Computed values

A 2D form of ZrSn3S8 in P2/m (2 layers) was studied in LAK, where its electron affinity equals 5.72 eV. Within PBEsol, a RbMoRuAs2(100) slab in I-4m2 (7.8 Å film) is found to have a work function of 3.84 eV. Al3InP4 in P-43m was studied in CHGNet 0.3.0 (machine-learned potential), where its transverse speed of sound in a polycrystal equals 2.132 km/s and its elastic Debye temperature equals 257.0 K. Within PBEsol, the (001) surface of NiSbS in P213 (11.7 Å film) is found to have a theoretical band gap of 0.00 eV. When bulk NiSbS (P213) is measured, the band gap is 0 eV (metallic, no gap). Within r²SCAN, ScInGa2O6 in R3 is found to have a volume of 10.9 Å³/atom. A sheet of WSeTe was studied in PBEsol (remark: doubtful), where its ionization energy equals 5.33 eV. The (010) surface of HfTiO4 in P21212 (5.1 Å film) was studied in PBEsol, where its theoretical band gap equals 3.04 eV. In the lab, HfTiO4 (orthorhombic, Pbcn) shows an optical gap of 3.42 eV (nanostructure, nanocrystalline sputtered film, allowed indirect transition, optical transmission). Within HSE06, CdMg2Zn2Te5 in Pm is found to have a theoretical band gap of 2.16 eV.